When Li2ZnS2 (space group R3m) (spin-unpolarized) is calculated with r2SCAN, the ρ is 2.72 g/cm^3 and the cohesive energy Ec is 3.38 eV atom⁻¹.
We ran PBEsol on LaBiSb4 (space group P21/m) (compare: mixture) and found that its V0 (PBEsol) is 30.33 Å3/atom and its PBEsol formation energy is -0.426 eV atom⁻¹.
We ran PBE on K2BaOsO6 (space group Pc) and found that its atomic volume is 16.9 Å3/atom.
When CsZrVF7 (space group Cmcm) is calculated with r2SCAN+U, the maximum on-site magnetic moment is 2.30 μ_B, the saturation magnetisation μ_0M_s is 0.00 T and the energy gain of the FM state over the most stable alternative spin configuration is -1 meV per magnetic atom.
When hafnium oxysulfide (space group R3m) is calculated with PBE, the heat of formation is -2.40 eV atom⁻¹.
We ran r2SCAN+U on PbCoTc2O6 (space group R3) and found that its magnetic moment per atom is 0.30 μ_B/atom.
We ran r2SCAN on NaRa2OsO6 (space group Fm-3m) and found that its atomic volume is 14.9 Å3/atom.
When ScMn6GaGe5 (space group P-6m2) is calculated with r2SCAN, the ρ is 7.21 g/cm^3, the E_hull (compound itself excluded from the hull) is 17 meV atom⁻¹, the cohesive energy Ec is 3.79 eV atom⁻¹ and the DOS(EF) is 0.38 per eV per atom.
We ran a switching path (energies and Berry phases in r2SCAN) on lithium metaborate (space group Pna21) and found that its ideal switching field is 978.8 MV/cm.
When SiNBr (space group Pca21) is calculated with HSE06, the calculated smallest direct band-gap energy Eg,dir is 5.75 eV.
We ran PBE on Ba4Bi2S (space group P21/c) and found that its E_hull (compound itself excluded from the hull) is 45 meV atom⁻¹.
We ran r2SCAN on alpha-FASnI3 (space group Amm2) and found that its ρ is 3.51 g/cm^3, its E_hull (compound itself excluded from the hull) is 58 meV atom⁻¹ and its cohesive energy Ec is 3.35 eV atom⁻¹.
We ran HSE06 on Rb2PtAs2 (space group Pnma) and found that its calculated smallest direct band-gap energy Eg,dir is 1.95 eV.
We ran r2SCAN+rVV10 on CuBP2Se6 (space group P1) and found that its magnetic moment per atom is 0.00 μ_B/atom.
We ran r2SCAN on Mo2Si2N5 (space group R3m) and found that its heat of formation is -0.94 eV atom⁻¹.
When TiTaCS2 (space group P3m1) is calculated with r2SCAN+rVV10, the ρ is 6.60 g/cm^3, the E_hull (compound itself excluded from the hull) is 131 meV atom⁻¹, the cohesive energy Ec is 6.55 eV atom⁻¹ and the DOS(EF) is 0.47 per eV per atom.
We ran PBE on rock-salt potassium bromide and found that its atomic volume is 37.7 Å3/atom. When it is measured, the volume is 35.69 Å³/atom (diffraction).
When schafarzikite-type MgSb2O4 is calculated with r2SCAN+rVV10, the magnetic moment per atom is 0.00 μ_B/atom.
We ran PBE on Ni2Ga3Sb2 (space group R-3m) and found that its ρ is 6.59 g/cm^3, its E_hull (compound itself excluded from the hull) is 84 meV atom⁻¹, its cohesive energy Ec is 3.46 eV atom⁻¹ and its DOS(EF) is 0.40 per eV per atom.
When Fe2O3 (space group Cm) is calculated with r2SCAN+U, the calculated smallest direct band-gap energy Eg,dir is 1.81 eV. Experimentally, Fe2O3 (corundum, R-3c) has a smallest direct gap of 2.58 eV (photoelectrochemical spectral response).
When U2Mo3Si4 (space group P21/c) is calculated with r2SCAN, the magnetic moment per atom is 0.47 μ_B/atom.
We ran r2SCAN+U on MgZr5V4F30 (space group R-3) (remark: the magnetic order is undecided) and found that its maximum on-site magnetic moment is 2.26 μ_B, its saturation magnetisation μ_0M_s is 0.00 T and its energy gain of the FM state over the most stable alternative spin configuration is -2 meV per magnetic atom.
When RbAuI2 (space group I4/mcm) is calculated with HSE06, the atomic volume is 45.4 Å3/atom.
When ZnTh2TiP2N8 (space group C2) is calculated with PBEsol, the magnetic moment per atom is 0.00 μ_B/atom.
We ran r2SCAN+rVV10 on olivine-type Mn2SiSe4 and found that its atomic volume is 22.5 Å3/atom.
When NiTe2 (space group R-3m) is calculated with r2SCAN, the heat of formation is -0.21 eV atom⁻¹. Measurements on NiTe2 (P-3m1) find a formation enthalpy of -21 kcal/mol, or -0.304 eV/atom (298 K).
When SrAl2Te4 (space group I422) is calculated with HSE06, the atomic volume is 33.5 Å3/atom.
When Fe2Co2Ir3Pd (space group R3m) is calculated with r2SCAN, the atomic volume is 13.4 Å3/atom.
When Mn2Cr3S6 (space group C2/m) is calculated with r2SCAN, the maximum on-site magnetic moment is 4.25 μ_B, the saturation magnetisation μ_0M_s is 1.19 T, the absolute DOS spin polarization at EF is 65 % and the energy gain of the FM state over the most stable alternative spin configuration is 7 meV per magnetic atom.
When nickel orthovanadate (space group P21/c) is calculated with r2SCAN, the maximum on-site magnetic moment is 1.59 μ_B, the saturation magnetisation μ_0M_s is 0.00 T and the energy gain of the FM state over the most stable alternative spin configuration is -28 meV per magnetic atom. Measurements on Ni3V2O8 (Cmce) find an ordered moment of 2.4 μB (single crystal, for Ni, 0.1 K, single-crystal neutron diffraction).
We ran r2SCAN on CuCrO(AsO4) (space group C2/c) and found that its ρ is 4.83 g/cm^3, its E_hull (compound itself excluded from the hull) is 32 meV atom⁻¹ and its cohesive energy Ec is 4.56 eV atom⁻¹.
We ran r2SCAN+rVV10 on TlMg4AsSe4 (space group R3m) and found that its ρ is 4.25 g/cm^3 and its cohesive energy Ec is 3.45 eV atom⁻¹.